Calculated properties

Formula  Space group  Method  Volume [Å³ per atom]  expt.
PdPt₃In₄  Im3̄m, #229  DFT-PBEsol  17.4  -
Ba₆Sr₈Ca  R3̄, #148  DFT-PBEsol  54.5  -
Co₄NiCu₂  R3̄m, #166  EAM (force field)  11.3  -
IrNi₆Ag  Fmmm, #69  DFT-PBEsol  11.7  -
HfZrN2O  I4mm  DFT-HSE06  17.4  -
Ni₃Pt₅Si₈Ge₈  I4/mmm, #139  DFT-r2SCAN  16.0  -
CoCu₂Al₄  C2/m, #12  DFT-PBEsol  13.2  -
CoPt₂Pd  P4/mmm, #123  MACE-MPA-0 (machine-learned potential)  14.5  -
ordered Ta₀.₈Nb₀.₂Ir  P4/mmm, #123  DFT-PBEsol  15.6  -
Pd₂AuZn₆  P6̄2m, #189  PET-OMAD-S (machine-learned potential)  14.4  -
Mg₆Tl₃InGa₆  C2, #5  DFT-PBEsol  20.9  -
tungsten diboride  R3̄m, #166  PET-OMat-S (machine-learned potential)  9.6  WB2 (P6/mmm): volume = 8.03 Å³/atom (diffraction)
Nb3Cu2  I4/mmm  DFT-PBEsol  15.3  -
Zr3NbS8  R-3m  rev-vdW-DF2  22.0  -
La₂ScAlO₆  R3̄, #148  DFT-HSE06  12.0  -
Ag₈Al  I4/mmm, #139  EAM (force field)  17.0  -
Y₃CuZn₂  P4/mmm, #123  DFT-PBEsol  21.2  -
Ir₃Zn₇  C2/m, #12  DFT-PBEsol  13.5  -
Ag₅F₄Br  I4/m, #87  PET-MAD-S 1.6 (machine-learned potential)  16.4  -
NiCu₂Zn₃  P3̄m1, #164  r²SCAN+rVV10  12.0  -
TiIn2  Cmmm  DFT-r2SCAN  20.2  -
Pd₂NiTe₆  P3̄1m, #162  PET-OMat-S (machine-learned potential)  24.6  -
Fe4Pd3Pt2  Imm2  EAM (force field)  13.2  -
HfAlC2  P4/mmm  PET-OMat-S (machine-learned potential)  11.5  -